DFT results

We ran DFT-r2SCAN on TiVC (space group R-3m) and found that its calculated band gap is 0.0 eV.
When ordered NaBeAs$_{0.5}$P$_{0.5}$ (space group C2/m) is calculated with vdW-DF3-opt1, the calculated band gap is 1.3 eV.
When BaPdSe$_{2}$O$_{6}$ (space group C2/c) is calculated with SCAN0, the calculated band gap is 4.5 eV. In the lab, BaPdSe2O6 (C2/c) shows a band gap of 2.15 eV (powder, diffuse reflectance absorption edge).
We ran r2SCAN+SOC on Ba$_{3}$Pt$_{3}$AlZn$_{2}$In$_{3}$ (space group Cm) and found that its calculated band gap is 0.0 eV.
We ran WC on TeSe3O12 (space group P2) (+1.5% shear strain between [001] and [010]) and found that its calculated band gap is 1.0 eV.
When Mg2C3 (space group Pnnm) (-3.6% biaxial strain in the (001) plane, other dimensions held) is calculated with DFT-HSE06, the calculated band gap is 2.7 eV.
We ran DFT (LDA) on zirconium tantalum niobium nitride (ZrTaNb$_{2}$N$_{4}$) (space group P4mm) and found that its calculated band gap is 0.0 eV.
When ordered Rb$_{0.5}$K$_{0.5}$LiTe (space group P4mm) is calculated with DD-r2SCANH, the calculated band gap is 4.0 eV.